compound, space group, method, volume [Å³ per atom], expt.
HfMnFe, Imma, r2SCAN, 14.6, -
BaAu2SiS4, I222, HSE06, 25.0, -
WOI3, P42/mnm, r2SCAN+U+rVV10, 30.5, -
WSiB, Pnma, r2SCAN, 11.9, -
Na3Os2O7, I4/mmm, r2SCAN, 12.0, -
Ti3Mn6ZnAl2, Immm, PBE, 13.3, -
Lu3SbF12, R3, r2SCAN, 18.3, -
RbNiO2, Pmmn, r2SCAN+rVV10, 14.8, -
LiSrGaN2, P3m1, r2SCAN, 12.8, LiSrGaN2 (C2/m): volume 13.00 Å³/atom (diffraction)
Ti3Sb, Pm-3n, PBE, 17.8, volume 17.76 Å³/atom (diffraction)
GdV6Sn4, R-3m, r2SCAN, 18.2, -
antiferrodistortive EuTiO3, -, PBE, 12.0, EuTiO3 (Pm-3m): volume 11.91 Å³/atom (diffraction)
KVO3, Pma2, r2SCAN+rVV10, 15.6, KVO3 (Pbcm): volume 15.87 Å³/atom (diffraction)
CdSbO2Cl, Pbcm, r2SCAN, 17.5, -
Cs6V2Br5F7, Amm2, r2SCAN+U, 30.7, -
CsKNaSb, P-3m1, PBE, 43.1, -